## orthorhombic Ca₂CuO₃ (Immm, orthorhombic)
DFT-PBEsol results
V/N: 12 Å³/atom
experiment: volume = 12.56 Å³/atom (diffraction)

## SrBi2O6 (P-31m), +3% biaxial strain in the (10-10) plane
DFT-PBEsol results
frequency of the lowest Γ-point optical mode (negative values denote imaginary frequencies): 83.23 cm⁻¹

## CdHg2Zn2Te5 (I-4m2)
MACE-MPA-0 (machine-learned potential) results
V/N: 34 Å³/atom

## rhombohedral ordered Mg₀.₄Zn₀.₆S₀.₆Se₀.₄ (R3m, rhombohedral)
DFT-HSE06 results
calculated band gap: 2.7 eV

## orthorhombic Ba₂SrMgS₄ (Cmmm, orthorhombic)
DFT-r2SCAN results
frequency of the lowest Γ-point optical mode (negative values denote imaginary frequencies): -125.9 cm⁻¹
average ε∞: 4.593
long-wavelength refractive index n∞ averaged over polarisation directions: 2.143

## monoclinic KRbMg₃GeP₄ (P2, monoclinic)
DFT-PBEsol results
formation energy from the elements: -0.5 eV atom⁻¹

## trigonal Co₂In₃ (P3̄m1, trigonal)
SevenNet-l3i5 (machine-learned potential) results
V/N: 18 Å³/atom

## tetragonal AgH₄MoNSe₄ (I4̄, tetragonal)
rVV10 results
V/N: 18 Å³/atom

## trigonal ordered Cd₀.₃₇₅Hg₀.₆₂₅S₀.₇₅Se₀.₂₅ (P3m1, trigonal)
DFT-r2SCAN results
calculated band gap: 0.0 eV

## Co3PtN (Pm-3m), +2% biaxial strain in the (001) plane, other dimensions held
DFT-PBEsol results
density of states N(E) averaged over approximately EF ± 0.2 eV: 1.048 states/eV per atom
spin polarization ratio near the Fermi energy: -69.87 %
maximum spin magnetic moment on a single atom: 1.550 μ_B
E_strain: 15.58 meV per atom
⟨σ∥⟩ (tension positive): 11.07 GPa

## tetragonal MgCd₂Be₂Te₅ (I4̄m2, tetragonal)
mBEEF results
V/N: 29 Å³/atom

## MnP-type NiSi, (001) plane strained biaxially by +3%
DFT-PBEsol results
room-temperature resistivity: 10 μΩ cm
experiment: NiSi (Pnma): resistivity = 20.3 μΩ cm (bulk material, depends strongly on preparation)

## orthorhombic InGaTe₃ (Cmc2₁, orthorhombic), +4.5% uniaxial deformation along [100]
r2SCAN+D3(BJ) results
E_strain: 10.63 meV per atom
uniaxial stress σ (positive in tension): 2.236 GPa

## monoclinic TiNb₅N₃ (Cm, monoclinic)
DFT-PBEsol results
formation energy from the elements: -1.2 eV atom⁻¹

## rhombohedral NaIrSe₂ (R3m, rhombohedral)
DFT-r2SCAN results
calculated band gap: 0.9 eV

## monoclinic ordered Sr₂ZnSb₀.₅As₀.₅Bi (Cm, monoclinic)
PET-OMat-S (machine-learned potential) results
V/N: 33 Å³/atom